formula, space group, system, theory, result, observed
monoclinic CrICl, "Cm, No. 8", -, r2SCAN+U+rVV10, volume per atom 28.4 A^3/atom, -
trigonal potassium sodium barium oxide K2Na4Ba3O6, "P-3m1, No. 164", -, r2SCAN+rVV10, mass density 4.15 g cm⁻³; formation energy with respect to competing phases 25 meV/atom; cohesive energy Ec 3.91 eV per atom, -
tetragonal lanthanum aluminum nitride LaAlN2, "I-42d, No. 122", (211) surface plane, r2SCAN, E_surf 1.29 J/m2, -
Li2VSiO5, P4/nmm, -, r2SCAN, highest magnetic moment on any atom 0.70 μ_B; magnetic polarization J 0.00 T; magnetic energy difference ΔE = E_other − EFM (lowest-energy other order) -1 meV per magnetic atom, "ordered moment 0.63 μB (for V, at 1.44 K, by neutron diffraction, on a powder)"